According to DFT-PBEsol, AuCu3-type Pd3Y has a heat of formation of -0.87 eV atom⁻¹. Experimentally, it has a formation enthalpy of -316 kJ/mol (direct synthesis calorimetry).

At the vdW-DF-cx level, BaFe2Se3 (Pnma) shows a cell volume per atom of 22.8 Å³ per atom. As measured, it has a volume of 24.50 Å³/atom (5 K, diffraction).

According to r²SCAN0, WCaO4 (No. 88) has an electronic contribution to the dielectric constant of 3.33. As measured, it has an electronic permittivity of 3.75 (scheelite, along c).

At the revTPSS level, InTi2C MAX phase shows a shear modulus (isotropic average) of 108 GPa, a Young's modulus of a randomly oriented polycrystal of 258 GPa, a polycrystalline Poisson's ratio ν of 0.194, a C11 of 305 GPa, a C12 of 70.5 GPa and a C13 of 61.2 GPa.

According to vdW-DF-cx, calcite-type FeCO3 has a heat of formation of -1.24 eV atom⁻¹. Experimentally, it has a formation enthalpy of -178.7 kcal/mol (siderite, 298 K).

At the vdW-DF-cx level, rubidium-intercalated graphite (RbC8) shows a heat of formation of -0.05 eV atom⁻¹. Experimentally, RbC8 (Fddd) has a formation enthalpy of -11.6 kcal/mol (298 K).

At the r²SCANh level, Sn2K2S5 (No. 15) shows a cell volume per atom of 26.7 Å³ per atom.

According to DFT (LDA), CsOH (No. 36) has a heat of formation of -1.56 eV atom⁻¹. In the lab, CsOH (Cmcm) shows a formation enthalpy of -417.2 kJ/mol (298 K).

According to r²SCAN0, CdSb (No. 61) has a calculated E_g^dir of 1.54 eV.

According to r²SCAN0, NdB6 (No. 221) has a shear modulus (isotropic average) of 118 GPa, a Young's modulus of a randomly oriented polycrystal of 292 GPa, a polycrystalline Poisson's ratio ν of 0.240, a C11 of 501 GPa, a C12 of 29.9 GPa and a C13 of 29.9 GPa. Experimentally, NdB6 (Pm-3m) has a C11 of 469 GPa (single crystal, 200 K, ultrasonic) and a C12 of 73 GPa (single crystal, 200 K, ultrasonic).

According to PBE0, triclinic CuWO4 (P-1) has a shear modulus (isotropic average) of 53.9 GPa, a Young's modulus of a randomly oriented polycrystal of 137 GPa, a polycrystalline Poisson's ratio ν of 0.275, a C11 of 182 GPa, a C12 of 102 GPa and a C13 of 99.3 GPa.

According to vdW-DF-cx, perovskite OsNaO3 has a bulk modulus B of 158 GPa. When OsNaO3 (Pnma) is measured, the bulk modulus is 152 GPa (orthorhombic perovskite, synchrotron XRD compression to 41 GPa).

According to PET-MAD (a learned potential that was trained on r²SCAN), at its own relaxed structure and not DFT's, rock-salt CaSe (No. 225) has a cell volume per atom of 26.2 Å³ per atom.

According to r²SCAN+D3, rock-salt CaO (No. 225) (remark: without LO-TO splitting) has an ω_max(Γ) of 293 cm^-1. As measured, CaO (Fm-3m) has a highest zone-centre phonon of 295 cm⁻¹ (infrared dielectric response).

At the DFT-HSE06 level, ZnLi2Ge (No. 216) shows a cell volume per atom of 14.3 Å³ per atom. Experiment gives ZnLi2Ge (F-43m) a volume of 14.28 Å³/atom (diffraction).

At the GLLB-SC level, CsCl-type AuCs (No. 221) (r2SCAN-optimized structure) shows a calculated E_gap of 3.07 eV. Experiment gives AuCs (Pm-3m) an optical gap of 2.6 eV (optical absorption).

At the BEEF-vdW level, VLaI5O16 (No. 14) shows a cell volume per atom of 16.6 Å³ per atom. Experimentally, VLaI5O16 (P21/c) has a volume of 15.52 Å³/atom (293 K, diffraction).

At the DFT-r2SCAN level, braunite (Mn7SiO12) shows a calculated E_g^dir of 0.38 eV.

At the vdW-DF-cx level, Mg3Sb2 (P-3m1) shows a calculated E_gap of 0.24 eV. Experimentally, it has a band gap of 0.82 eV (α, 298 K).

At the MS2 level, Ca5(BO3)3F (Cm) shows a calculated E_gap of 4.60 eV.

According to G₀W₀@PBE, SrLiBO3 (No. 14) (r2SCAN-optimized structure) has a calculated E_g^dir of 7.49 eV.

At the HSEsol level, hexagonal ReB2 shows a heat of formation of -0.51 eV atom⁻¹.

At the DFT-HSE06 level, α-CuN3 (r2SCAN-optimized structure) (remark: on the structure from r²SCAN, of the electrons alone, at long wavelengths) shows a refractive index (RI) of 2.11 and a double refraction of 0.795.

At the DFT-r2SCAN level, zinc-blende ZnSe (F-43m) (remark: without LO-TO splitting) shows an ω_max(Γ) of 204 cm^-1. In the lab, it shows a highest zone-centre phonon of 205 cm⁻¹ (zinc blende, powder, 300 K, Raman scattering).